Calculated properties

r2SCAN meta-GGA predicts that Al2PSb [R3m] (at 2 GPa) has a volume of 24.1 Å³/atom.

DFT-LDA gives HfSeTe [P3m1] a volume of 25.3 Å³/atom.

r2SCAN meta-GGA gives Ca2SF2 [P-3m1] a volume of 17.4 Å³/atom.

DFT (PBEsol) gives AgHg$_{2}$AlTe$_{4}$ [I-42m] (at 1.5 GPa) a volume of 31.3 Å³/atom.

As measured, unstrained AgAlSe2 (I-42d) has a volume of 23.83 Å³/atom (diffraction). HSE06 hybrid DFT predicts that AgAlSe$_{2}$ [P3m1] (+0.75% uniaxial strain along [1-100]) has a volume of 21.5 Å³/atom.

rVV10 gives LuHBr$_{2}$ [P6$_{3}$/mmc] a volume of 21.4 Å³/atom.

rVV10 gives Ga$_{2}$SnI$_{6}$ [R3] a volume of 40.1 Å³/atom.

Experiment gives unstrained RuO2 (P42/mnm) a volume of 10.45 Å³/atom (diffraction). GFN1-xTB (tight binding) predicts that rutile RuO$_{2}$ (+1% uniaxial strain along [100]) has a volume of 10.6 Å³/atom.